Computed values

## rhombohedral PdAu (R-3m), point defect Ag_Au, under +0.8% of biaxial strain in the (0001) plane ({111} on the underlying cubic axes), 25% Ag
AM05 results
remark: doubtful
density of electronic states g(E) within roughly 0.4 eV on either side of the Fermi level: 0.600 states/eV per atom

## trigonal SnSSe (P3m1), ultrathin sheet, 3 layers
HSE03 results
calculated band gap: 1.3 eV
measured: SnSSe (alloy, P-3m1): band gap = 1.59 eV (nanostructure, diffuse reflectance)

## CrSiTe3 (R-3), sheet, 1 layer
rev-vdW-DF2 results
EA: 4.7 eV

## hexagonal Zr₅Ge₃ (P6₃/mcm), point defect Sn_Ge, 8.33% Sn
PBEsol results
density of electronic states g(E) within roughly 0.4 eV on either side of the Fermi level: 0.541 states/eV per atom

## cubic BaPbNb₂O₆ (Fm-3m)
PBEsol results
density of electronic states g(E) within roughly 0.4 eV on either side of the Fermi level: 0.295 states/eV per atom

## (100)-oriented tetragonal ZrCuSiAs surface (P4/nmm), 3.7 Å film
PET-OMat-S (machine-learned potential) results
surface energy: 1.3 J m⁻²

## hexagonal Zr₂AlN (P6₃/mmc)
PBE results
density of electronic states g(E) within roughly 0.4 eV on either side of the Fermi level: 0.383 states/eV per atom

## In9Al2GaTe3Se9 (P31m)
LDA results
remark: doubtful: it includes the strain energy of another functional's geometry
heat of formation: -0.4 eV/atom

## monoclinic Sn₂PbMg₃Se₆ (C2/m)
PET-OMat-S (machine-learned potential) results
bulk elastic modulus: 55 GPa

## orthorhombic WMoSe₂Te₂ (Pmn2₁), ultrathin sheet, 3 layers
PBE results
remark: doubtful
E_vac − EF: 4.4 eV

## PtNiSi2 (Pmn21)
PBE results
density of electronic states g(E) within roughly 0.2 eV on either side of the Fermi level: 0.292 states/eV per atom

## monoclinic In₃Ga₃Al₂N₈ (Cm), point defect Vac_Ga⁰ (site 2 of 3), 32-atom cell, from the pure elements
PBE results
formation energy: 6.5 eV